Crystal & Space group & System & Method & Remark & Result & lab value \\
\hline
NaBa$_{3}$TaO$_{6}$ & R$\bar{3}$c & - & DFT-r2SCAN & - & binding energy of a hydrogen-like donor 68.7 meV; orbital radius of a hydrogen-like donor 5.5 Å; static permittivity that screens a point charge 19.6 & - \\
Li$_{3}$AsO$_{4}$ & Pmn2$_{1}$ & - & PBE0 & - & calculated least direct gap 7.43 eV; density 3.19 g/cm³; energy above competing phases -143 meV/atom & density = 3.07 g/cm³ (orthorhombic, 288 K) \\
Ga7AlBi8 & F-43m & - & r²SCAN+rVV10, harmonic & - & lowest optical phonon at Γ (negative if imaginary) by r2SCAN 29 cm⁻¹; highest phonon at Γ without the LO shift by r2SCAN 286 cm⁻¹; lowest phonon among the waves that double the cell (negative if imaginary) by r2SCAN 27 cm⁻¹; most imaginary phonon (negative, or 0 if there is none) by r2SCAN 0 cm⁻¹; top of the phonon spectrum by r2SCAN 287 cm⁻¹; mean phonon frequency by r2SCAN 125 cm⁻¹ & - \\
CeB$_{6}$ & Pm$\bar{3}$m & - & DFT-r2SCAN & - & volume 10.0 Å³ per atom & volume = 10.16 Å³/atom (338 K, diffraction) \\
CdZn$_{3}$Se$_{4}$ & P$\bar{4}$3m & silver interstitial & DFT-r2SCAN & may include the filling of a band & binding energy of one added Ag atom -2.58 eV & - \\
YAg$_{2}$ & I4/mmm & - & DFT-r2SCAN & - & bulk modulus 82 GPa & - \\
Sr$_{3}$Ga$_{2}$P$_{4}$ & C2/c & - & derived from HSE06, and from the study of doping limits (r²SCAN, against HSE06's band edges) & - & span between the two doping limits 1.96 eV & - \\
Zn$_{16}$Se$_{15}$Br (001) & Cm & - & DFT-PBEsol & - & surface energy 0.29 J/m² & - \\